First-principles data

α-germanium selenide [Pnma, No. 62], 2D form, 1L
functional: DFT-LDA
electron affinity (EA): 3.69 eV
experiment: GeSe (Pnma): electron affinity 4.27 eV (ionisation energy less the band gap)

MgZnO$_2$ [P4/mmm, No. 123], copper replacing zinc, biaxial ε$_∥$ = -1.5% on (001), doping level 1/8
functional: r2SCAN+D4
total magnetic moment per cell: 1 μ_B
largest local magnetic moment (spin contribution): 0.630 μ_B